| crystal | space group | functional | result | experiment |
|---|---|---|---|---|
| rosiaite (O6PbSb2) | - | r2SCAN+rVV10 | average volume per atom 15 Å^3/atom | volume = 14.54 Å³/atom (diffraction) |
| Fe3Ni | P4/mmm | r2SCAN meta-GGA | density 8.12 g cm⁻³; energy above the convex hull of competing phases 43 meV atom⁻¹; cohesive energy 4.68 eV/atom; N(E_F) 0.64 per eV per atom | - |